Simulation summary

Measurements on PtO2 (P-3m1) find a band gap of 1.3 eV (film, optical). We ran WC on β-platinum dioxide and found that its calculated energy band gap is 0.60 eV. When Ni2SiO4 (space group Fd-3m) (+1.5% biaxial strain in the (111) plane) is calculated with DFT-HSE06, the calculated energy band gap is 4.52 eV. We ran evGW0@r²SCAN on AlSiP (space group Cm) and found that its calculated energy band gap is 1.67 eV. When WV3N4 (space group Cmm2) is calculated with DFT-PBEsol, the calculated energy band gap is 0.00 eV. We ran DFT-HSE06 on SrCo2O3 (space group Cmmm) (remark: doubtful: the cell isn't fully relaxed) and found that its calculated energy band gap is 0.53 eV. We ran DFT-HSE06 on Ta2Nb4AsP5 (space group Cm) and found that its calculated energy band gap is 0.00 eV. When LuScAu2O6 (space group P2/m) (+4.5% biaxial strain in the (100) plane, other dimensions held) is calculated with DFT-HSE06, the calculated energy band gap is 1.43 eV. When ordered AlAs0.2Sb0.8 (space group R3m) (ε_[1-100] = +2%, uniaxial) is calculated with DFT-r2SCAN, the calculated energy band gap is 0.69 eV.